{"compound": "columbium", "space_group": "Im-3m", "expt.": "volume = 18.56 Å³/atom (diffraction)", "method": "GGA-PBEsol", "volume [Å³ per atom]": 17}